Computed values

formula, symmetry, system, method, remark, result, experiment
LiLaTe2, R-3m, -, r2SCAN, -, formation energy from the elements -1.61 eV/atom, -
SrFeRhP2, "I-4m2, #119", -, SevenNet-0 (machine-learned potential), -, average volume per atom 17.9 Å^3/atom, -
Ba2MgO3, "P-3m1, #164", -, PBEsol+D3(BJ), doubtful: the cell is unstable against strain in DFT, elastic modulus C44 58.98 GPa; Poisson's ratio (Hill) 0.364, -
MgCu2SnSSe3, "Cm, #8", -, MACE-MPA-0 (machine-learned potential), -, wavenumber of the lowest-lying optical phonon at the Brillouin zone centre (negative if imaginary) 58.44 cm-1, -
CGe5Si2, "P3m1, #156", -, r2SCAN, -, calculated density 4.615 g/cc; mean nearest-neighbor separation 2.250 Å; a-axis lattice constant 3.791 Å; c 12.47 Å; average nearest-neighbor distance at the 4-coordinate C site 2.196 Å, -
In2SnS5, P1, -, PBEsol, -, average volume per atom 28.9 Å^3/atom, -
KLi2VSe4, "I-42m, #121", -, r2SCAN, doubtful, total (electronic + ionic) dielectric constant 10.8, -
Ti2Pt2SiGe, "P-4m2, #115", -, LDA, -, alloy formation enthalpy from the F-43m parent compounds TiPtGe and TiPtSi -1.368 meV per atom, -
Cs2Na2Mg4As3P, "I4mm, #107", -, PBEsol, -, B0 22 GPa, -
K2CaSn2S4, "C2/m, #12", +2.4% biaxial strain in the (100) plane, HSE06, -, calculated bandgap 1.60 eV, -
BaAuH3, R3m, -, PBEsol, -, wavenumber of the lowest-lying optical phonon at the Brillouin zone centre (negative if imaginary) 58.04 cm-1; mean high-frequency relative permittivity 6.738; isotropically averaged refractive index n(λ → ∞) 2.596; birefringence Δn (ne − no) -0.234, -
stannic sulfide, "Fd-3m, #227", -, HSE06+D3(BJ), -, calculated bandgap 2.03 eV, "SnS2 (hexagonal, P-3m1): band gap = 2.3 eV"
Sr2CdO2Br2, "C2/m, #12", -, r2SCAN, -, wavenumber of the lowest-lying optical phonon at the Brillouin zone centre (negative if imaginary) 61.43 cm-1; mean high-frequency relative permittivity 3.567; isotropically averaged refractive index n(λ → ∞) 1.889, -
SrRh2Zn, R-3m, -, SevenNet-l3i5 (machine-learned potential), -, average volume per atom 22.4 Å^3/atom, -
SrLaAg2Ga2, "P-3m1, #164", -, LDA, -, D(E) averaged from about 0.2 eV below to about 0.2 eV above EF 0.934 states/eV per atom, -
Mg2ZnHg3Se3Te3, Cm, -, LDA, doubtful: it includes the strain energy of another functional's geometry, formation energy from the elements -0.50 eV/atom, -
Ca2Mg3Cu, "R-3m, #166", -, PET-OMAD-S (machine-learned potential), without LO-TO splitting, maximum zone-center phonon frequency (no LO-TO splitting) 297 cm-1, -
elpasolite Cs2NaYBr6, "Fm-3m, #225", -, WC, -, average volume per atom 35.6 Å^3/atom, volume = 36.12 Å³/atom (diffraction)
RuGa2Al6, P-62m, -, PBEsol, without LO-TO splitting, maximum zone-center phonon frequency (no LO-TO splitting) 331 cm-1, -
WTi3C4, I4/mmm, -, LDA, -, average volume per atom 9.8 Å^3/atom, -
MgCdZn2S4, "R3m, #160", -3.6% uniaxial strain along [11-20], PBEsol, without LO-TO splitting, maximum zone-center phonon frequency (no LO-TO splitting) 384 cm-1, -
HfZrTiO6, "P3m1, #156", -, HSE06+D3(BJ), -, calculated bandgap 3.81 eV, -
MgHfN2, "I-42d, #122", -, AM05, doubtful: it includes the strain energy of another functional's geometry, formation energy from the elements -1.26 eV/atom, -
AlB3P2Sb2, "Cmm2, #35", at 12 GPa, r2SCAN, -, average volume per atom 15.5 Å^3/atom, -
PtSe2O8, "C2/m, #12", -, rVV10, doubtful: it relaxed to a cell whose proportions differ from the given one's by over 8%, B0 21 GPa, -
dinickel orthosilicate, "Fd-3m, #227", -, LMBJ, -, net magnetic moment μ 0.57 μ_B/atom, -
germanium(IV) selenide, "P42/mnm, #136", -, SOGGA11, -, average volume per atom 24.0 Å^3/atom, -
Ti2Pt2InSb, I-42d, -, PBEsol, doubtful, mean high-frequency relative permittivity 21.01; isotropically averaged refractive index n(λ → ∞) 4.584, -
CdGaAlSTe2Se, "P1, #1", -, PET-MAD-S 1.6+D3(BJ) (machine-learned potential), -, average volume per atom 28.0 Å^3/atom, -
Ca2HfZrAs4, "P2/m, #10", -, r2SCAN, -, calculated bandgap 0.00 eV, -
NiCd, "Pnma, #62", -, HSE06, without LO-TO splitting, maximum zone-center phonon frequency (no LO-TO splitting) 205 cm-1, -
WMo2C3, "Cm, #8", -, r2SCAN, -, "D(E) averaged from about 0.2 eV below to about 0.2 eV above EF 0.182 states/eV per atom; intraband plasma frequency ωp (isotropic average) 3.828 eV; product of resistivity and electron mean free path, averaged over directions 19.71 10⁻¹⁶ Ω m²", -